Simulation summary

formula, symmetry, functional, remark, bulk elastic modulus [GPa], experiment
Ca2SrF6, Immm, PET-MAD-S 1.6+D3(BJ) (machine-learned potential), -, 83, -
Mg6As2PBr3, R32, DFT (PBEsol), -, 44, -
Ni3Ag3Sn2, P-4m2, DFT (PBE), -, 116, -
Hg2SSe, P3m1, PBEsol+D3, -, 61, -
zinc blende CdTe, F-43m, AM05, -, 39, "bulk modulus 42 GPa (zincblende, powder, high-pressure XRD)"
InGaAl2As2Sb2, Pm, DFT-LDA, -, 58, -
CuCo, C2/m, MACE-MPA-0 (machine-learned potential), -, 161, -
HfMoO5, Pmc21, MACE-MPA-0 (machine-learned potential), -, 26, -
Ge3N4, I-43d, r2SCAN meta-GGA, -, 206, "Ge3N4 (γ, Fd-3m): bulk modulus 296 GPa"
AgNi7, Fm-3m, EAM (force field), -, 144, -
Th4As3PTe4, I-42m, DFT (PBEsol), -, 85, -
LiAg2Br3, Cmmm, DFT (PBEsol), -, 45, -
HfZrSi2, P21/m, PET-MAD-S 1.6 (machine-learned potential), -, 135, -
ordered In0.5Ga0.5Sb, P3m1, PET-MAD-S 1.6 (machine-learned potential), -, 44, -
diamond-cubic Ge, Fd-3m, r2SCAN meta-GGA, -, 73, "bulk modulus 75 GPa (diamond, 300 K)"
GeSi3C3Sn, P3m1, DFT-LDA, -, 145, -
InBi2SbS2Te4, Pm, DFT-LDA, -, 37, -
AlGa2Li3O6, C2/m, MACE-MPA-0+D3(BJ) (machine-learned potential), -, 156, -
HfZrNbN3, I4mm, PET-OMat-S (machine-learned potential), -, 261, -
normal spinel SnMg2O4, Fd-3m, rigid-ion Morse (force field), -, 148, -
Te4S5, P1, DFT (PBEsol), -, 21, -
Hg2ZnS2Se, P1, PET-OMAD-S (machine-learned potential), -, 60, -
Al4NiTi, Amm2, MEAM (force field), -, 127, -
ordered Ge0.25Sn0.5Si0.25O2, P2/m, SevenNet-l3i5+D3(BJ) (machine-learned potential), -, 216, -
MgCdZn3S5, R3m, PET-OMat-S (machine-learned potential), -, 61, -
Mo2Nb, P-3m1, DFT (PBEsol), -, 249, -
MoZrS4, P-6m2, GFN1-xTB (tight binding), doubtful: it relaxed to a cell whose proportions differ from the given one's by over 8%, 53, -
Nb3Ta3As2P4, Cm, MACE-MPA-0 (machine-learned potential), -, 207, -
CoFe2Mn2, Cm, MACE-MPA-0 (machine-learned potential), -, 120, -
Hg3Zn3Se3Te2S, P31m, DFT (PBE), -, 45, -
Ge4Te3S, Pm-3m, PET-MAD-S 1.6 (machine-learned potential), -, 55, -
GaAlSc4N6, C2/m, PET-OMat-S (machine-learned potential), -, 201, -